Computed values

* Ba2Sr2Hf3Nb4O15 (P21/c, no. 14): DFT-r2SCAN mean atomic volume 14 Å^3/atom
* CrVO3 (R-3, no. 148): r2SCAN+U mean atomic volume 10 Å^3/atom
* Ir2PbSn3Ge2 (P21): DFT-r2SCAN mean atomic volume 21 Å^3/atom
* CaNiSi2 (Cmcm): DFT-r2SCAN mean atomic volume 17 Å^3/atom
* Ag2Nb3Se6 (Pbcn, no. 60): DFT-r2SCAN mean atomic volume 22 Å^3/atom
* HgTe (Pnnm): r2SCAN+rVV10 mean atomic volume 33 Å^3/atom; vs measured: HgTe (F-43m): volume = 33.70 Å³/atom (diffraction)
* Cs2Li2WAs2Se2 (P2/c, no. 13): DFT-r2SCAN mean atomic volume 31 Å^3/atom
* Mn5Pd2 (Immm, no. 71): DFT-r2SCAN mean atomic volume 15 Å^3/atom
* RbAgZrTe2S (P21/m, no. 11): DFT-r2SCAN mean atomic volume 30 Å^3/atom
* Cu2MoO4 (Pn-3m): DFT-HSE06 mean atomic volume 39 Å^3/atom
* HoNb4Se8 (P63/mmc): r2SCAN+rVV10 mean atomic volume 23 Å^3/atom
* Li2PbHgTe4 (I-42m, no. 121): r2SCANh mean atomic volume 34 Å^3/atom